First-principles data

At the DFT-PBEsol level, hexagonal Ti (titanium) (space group P6/mmm) shows a volume per atom of 16 Å³/atom. As measured, Ti (P63/mmc) has a volume of 17.64 Å³/atom (diffraction). According to PET-OMat-S (machine-learned potential), trigonal Cs2HfVBr6 (space group P-3m1) (remark: without LO-TO splitting) has a top zone-centre optical mode of 198 cm-1. According to DFT-PBEsol, orthorhombic MgPbSn (space group Fmmm) has a volume per atom of 26 Å³/atom. According to MACE-MPA-0 (machine-learned potential), rock-salt ZrN (space group Fm-3m) has a volume per atom of 12 Å³/atom. Experiment gives ZrN (Fm-3m) a volume of 11.99 Å³/atom (diffraction). At the MACE-MPA-0 (machine-learned potential) level, trigonal ordered Ta0.75Nb0.25N (space group P3m1) shows a C44 of 40.13 GPa, a ν_VRH of 0.425, a polycrystalline longitudinal sound velocity of 4.928 km s⁻¹, a polycrystalline shear wave velocity of 1.782 km s⁻¹ and a θD from the mean sound velocity of 258.3 K. At the DFT-PBEsol level, monoclinic ordered AlP0.5As0.5 (space group Cm) shows a volume per atom of 22 Å³/atom. At the LAK level, W2MoGeSi5 (space group Cm) shows a D(E) averaged from about 0.2 eV below to about 0.2 eV above EF of 0.067 states/eV per atom. According to DFT-PBEsol, CdMnPI (space group Cm) (+1% biaxial strain in the (001) plane) (remark: doubtful) has a lattice constant c of 7.915 Å.